Computed values

DFT-r2SCAN predicts that SrPbTi<sub>2</sub>O<sub>6</sub> [P4/mmm] (-0.75% equibiaxial strain in (001)) has a volume per atom of 12 Å³ per atom.

DFT-PBEsol gives LuNbC<sub>2</sub> [R-3m] a volume per atom of 12 Å³ per atom.

DFT-PBE gives zinc-blende CdS a volume per atom of 26 Å³ per atom. Experiment gives CdS (F-43m) a volume of 24.81 Å³/atom (diffraction).

DFT (LDA) predicts that InGa<sub>2</sub>AlAs<sub>4</sub> [Cm] (+1.5% [001] uniaxial strain) has a volume per atom of 24 Å³ per atom.

DFT-PBE gives SnGe<sub>2</sub>Si<sub>7</sub> [R3m] (+2.25% equibiaxial strain in (0001)) a volume per atom of 23 Å³ per atom.

PET-OMat-S (machine-learned potential) predicts that L10 PdNi has a volume per atom of 13 Å³ per atom.

Stillinger-Weber (force field) predicts that Zn<sub>3</sub>SeTe<sub>2</sub> [I-4m2] (chemically ordered, I-4m2) has a volume per atom of 26 Å³ per atom.

rev-vdW-DF2 gives h-BN a volume per atom of 9 Å³ per atom. As measured, it has a volume of 9.04 Å³/atom (diffraction).

AM05 gives B<sub>4</sub>NP<sub>2</sub>As [Amm2] (external pressure of 4 GPa) a volume per atom of 10 Å³ per atom.

DFT-PBEsol gives Hf<sub>2</sub>WMo<sub>3</sub>N<sub>6</sub> [P3m1] a volume per atom of 10 Å³ per atom.

MEAM (force field) gives hcp Mg [P63/mmc] (+3% biaxial strain in the (10-10) plane) a volume per atom of 24 Å³ per atom. In experiments on unstrained Mg (P63/mmc), the volume is 23.79 Å³/atom (diffraction).

DFT (LDA) predicts that InB<sub>5</sub>N<sub>3</sub>P<sub>3</sub> [P3m1] has a volume per atom of 11 Å³ per atom.